{"formula": "Ba₂BiFeS₅", "sg": "Pnma, #62", "xc": "DFT-LDA", "remark": "in its own antiferromagnetic order", "net magnetic moment μ [μ_B/atom]": 0.00}
{"formula": "TaCl₃ (tantalum(III) chloride)", "sg": "C2/m, #12", "xc": "BLYP", "remark": "it relaxed far from the starting structure", "atomic volume [Å3/atom]": 43.7, "experiment": "TaCl3 (Fd-3m): volume = 41.17 Å³/atom (diffraction)"}
{"formula": "trigonal caesium nitrate", "xc": "r²SCAN0", "enthalpy of formation [eV atom⁻¹]": -1.02, "experiment": "formation enthalpy = -121.14 kcal/mol (298 K)"}
{"formula": "full-Heusler GeRu₂Ti", "xc": "r2SCAN meta-GGA", "atomization energy per atom [eV atom⁻¹]": 6.04}